Calculated properties

## YSc2Hf3Ir6 (space group #71)
hybrid DFT (HSE06) results
average volume per atom: 17.4 Å3/atom

## Sc4Pt3Ga (space group #166), Si atom occupying a Ga lattice site (SiGa), 1 in 4
DFT-PBEsol results
average DOS within approximately ±0.4 eV of the Fermi level: 0.635 states/eV per atom

## ZrTiZn4 (space group F-43m), Ni substituting for Zn, 1 in 16
DFT-PBEsol results
substitutional energy: -0.19 eV

## Sc6TeO12 (space group #148), Ga atom occupying a Sc lattice site (GaSc), 1 in 12
DD-r2SCANH results
calculated widest DOS gap near the Fermi level E_F: 6.327 eV
calculated energy gap between occupied and unoccupied states: 6.327 eV

## (010)-oriented Au6Ag2In surface (space group #12), 8.3 Å film
DFT (r2SCAN) results
average nearest-neighbor distance: 2.859 Å
slab thickness d between the centres of the outermost atoms: 7.008 Å
minimum interatomic distance: 2.837 Å

## SrCa2ZnO4 (space group #63), Hg atom occupying a Zn lattice site (HgZn), 1 in 4
optPBE-vdW results
calculated widest DOS gap near the Fermi level E_F: 2.195 eV
calculated energy gap between occupied and unoccupied states: 2.195 eV

## ZnIn5Ga4 (space group #12)
DFT (r2SCAN) results
a-axis length: 17.60 Å
cell parameter along the b axis: 3.313 Å
lattice parameter c: 7.813 Å
density: 6.856 g cm⁻³
average nearest-neighbor distance: 2.850 Å
interaxial angle β in the conventional cell: 102.4 degrees

## Hg2Zn2S3Te (space group #156)
DFT (r2SCAN) results
ΔE_f: -0.46 eV per atom

## Pd3Cu3Ga2 (space group #47)
DFT (r2SCAN) results
a-axis length: 3.838 Å
cell parameter along the b axis: 3.916 Å
lattice parameter c: 7.159 Å

## (100)-oriented LaCoPO surface (space group #129), 3.9 Å film
DFT (LDA) results
calculated energy gap: 0.00 eV
experimental value: bulk LaCoPO (P4/nmm): band gap 0 eV (metallic, no gap)

## K2N2Cl (space group C2/m), (010) surface, 12.6 Å film
hybrid DFT (HSE06) results
remark: doubtful: it includes the strain energy of another functional's geometry
γ_surf: 0.22 J/m²

## (100)-oriented Mn3Ni surface (space group #139), 7.0 Å film
DFT (r2SCAN) results
average DOS within approximately ±0.2 eV of the Fermi level: 0.932 states/eV per atom
spin polarization near the Fermi level: -6.20 %
maximum local spin moment: 3.740 Bohr magnetons

## ZrIrP (space group #62)
DFT-PBEsol results
lowest zone-center optical phonon frequency (negative if imaginary): 71.56 cm-1

## LiBa2RuO6 (space group R-3m), Mg substituting for Li, 1 in 4
PBEsol+DMFT results
max. long-lived d moment (PM state): 1.329 Bohr magnetons
largest instantaneous d-shell magnetic moment: 2.021 Bohr magnetons

## (100)-oriented MgNi2P2 surface (space group #139), 7.6 Å film
DFT-PBEsol results
average DOS within approximately ±0.2 eV of the Fermi level: 0.468 states/eV per atom

## TmZnSn2 (space group #129)
PET-OMat-S (machine-learned potential) results
average volume per atom: 23.0 Å3/atom